NaCu2Mo2Cl9 (P-6) was studied in r²SCAN, where its average volume per atom equals 23.6 A^3/atom.

CaO2H2 (Pmn21) was studied in PBE, where its average volume per atom equals 14.4 A^3/atom. As measured, CaO2H2 (P-3m1) has a volume of 10.97 Å³/atom (298 K, diffraction).

Within r²SCAN, PbCdOCl2 (Pnma) is found to have an average volume per atom of 21.9 A^3/atom.

ScNbS2Br5 (C2/m) was studied in r2SCAN+D4, where its average volume per atom equals 27.6 A^3/atom.

Rb2LiNiO4 (I-4) was studied in r²SCAN, where its average volume per atom equals 16.1 A^3/atom.

MoN (R3m) (ISPIN = 1) was studied in r²SCAN, where its average volume per atom equals 10.4 A^3/atom. As measured, MoN (P63mc) has a volume of 10.01 Å³/atom (diffraction).

Within PBE, Mn3WO6 (R3) is found to have an average volume per atom of 11.5 A^3/atom. Experimentally, Mn3WO6 (R-3) has a volume of 11.96 Å³/atom (diffraction).

RbKNa4As2 (R-3m) was studied in r²SCAN, where its average volume per atom equals 25.5 A^3/atom.

Within r2SCAN+rVV10, K4BaS3 (P63/mmc) is found to have an average volume per atom of 32.4 A^3/atom.

GeH3Br (Cmc21) was studied in r2SCAN+D4, where its average volume per atom equals 17.6 A^3/atom.

SiS2 (P41212) was studied in HSE06+D3, where its average volume per atom equals 20.6 A^3/atom. In the lab, SiS2 (I-42d) shows a volume of 21.34 Å³/atom (diffraction).

Within r²SCAN, Hg2SO4 (I-4m2) is found to have an average volume per atom of 18.5 A^3/atom. Experiment gives Hg2SO4 (P2/c) a volume of 16.59 Å³/atom (295 K, diffraction).

Within r2SCANh, Mg3PtSiS7 (P63) is found to have an average volume per atom of 19.8 A^3/atom.

Within rev-vdW-DF2, Ag3SI (Pmc21) is found to have an average volume per atom of 22.9 A^3/atom. When Ag3SI (R3) is measured, the volume is 23.06 Å³/atom (diffraction).

K2NiF4 (I4/mmm) was studied in r2SCAN+rVV10, where its average volume per atom equals 14.7 A^3/atom. Experiment gives it a volume of 15.06 Å³/atom (diffraction).

Sr3Ni2O5F2 (I4/mmm) was studied in r²SCAN, where its average volume per atom equals 13.1 A^3/atom.